Computed values

SevenNet-0 (machine-learned potential) predicts that CaTiO2Te [P3m1] (remark: without LO-TO splitting) has an ω$_{max}$(Γ) of 529 cm^-1. GFN1-xTB (tight binding) gives orthorhombic Mo₃ReS₈ [Pmm2] (remark: doubtful: it relaxed to a cell whose proportions differ from the given one's by over 8%; without LO-TO splitting) an ω$_{max}$(Γ) of 402 cm^-1. PET-OMat-S (machine-learned potential) gives HfO$_{8}$V$_{2}$W [No. 3] (remark: without LO-TO splitting) an ω$_{max}$(Γ) of 854 cm^-1. PBE+D3(BJ) predicts that 2H-tin(IV) sulfide [No. 164] ((0001) in-plane biaxial strain of +1.6%) (remark: without LO-TO splitting) has an ω$_{max}$(Γ) of 321 cm^-1. In experiments on unstrained SnS2 (P-3m1), the highest zone-centre phonon is 339 cm⁻¹ (single crystal, room-temperature far-infrared reflectivity). GGA-PBEsol predicts that AgInAsCl [P3m1] (remark: without LO-TO splitting) has an ω$_{max}$(Γ) of 234 cm^-1. RPBE predicts that rock-salt InN [Fm-3m] (+0.8% biaxial strain in the (001) plane) (remark: without LO-TO splitting) has an ω$_{max}$(Γ) of 266 cm^-1. Experiment gives InN (F-43m) a highest zone-centre phonon of 457 cm⁻¹ (film, Raman scattering). SevenNet-0 (machine-learned potential) predicts that GeSi$_{5}$ [No. 119] ((001) in-plane biaxial strain of -2.25%) (remark: without LO-TO splitting) has an ω$_{max}$(Γ) of 404 cm^-1. GGA-PBE predicts that In$_{3}$Mg [No. 123] (initial space group P4/mmm) (remark: without LO-TO splitting) has an ω$_{max}$(Γ) of 175 cm^-1. GGA-PBE gives zinc-blende BeS [F-43m] (-3% uniaxial strain along [001], other dimensions held) (remark: without LO-TO splitting) an ω$_{max}$(Γ) of 581 cm^-1. LDA predicts that hexagonal diamond (carbon) (remark: without LO-TO splitting) has an ω$_{max}$(Γ) of 1336 cm^-1. In the lab, C (diamond, Fd-3m) shows a highest zone-centre phonon of 1332 cm⁻¹ (single crystal, Raman). PET-MAD-S 1.6 (machine-learned potential) gives hcp aluminum [No. 194] (remark: without LO-TO splitting) an ω$_{max}$(Γ) of 331 cm^-1. rigid-ion Morse (force field) gives tetragonal rutile stannic oxide ((001) in-plane biaxial strain of -2%) (remark: without LO-TO splitting) an ω$_{max}$(Γ) of 905 cm^-1. In the lab, unstrained SnO2 (rutile, P42/mnm) shows a highest zone-centre phonon of 777 cm⁻¹ (single crystal, B2g mode). GGA-PBEsol predicts that AlCu [No. 166] (+1.2% [0001] uniaxial strain) (remark: without LO-TO splitting) has an ω$_{max}$(Γ) of 297 cm^-1. PBE+D3(BJ) predicts that InTe [P63/mmc] (remark: without LO-TO splitting) has an ω$_{max}$(Γ) of 204 cm^-1. SevenNet-0 (machine-learned potential) predicts that CuO$_{3}$Sn$_{2}$ [No. 35] (remark: without LO-TO splitting) has an ω$_{max}$(Γ) of 484 cm^-1. GGA-PBEsol gives AlGaNP [No. 156] ((10-10) in-plane biaxial strain of -1%) (remark: without LO-TO splitting) an ω$_{max}$(Γ) of 678 cm^-1.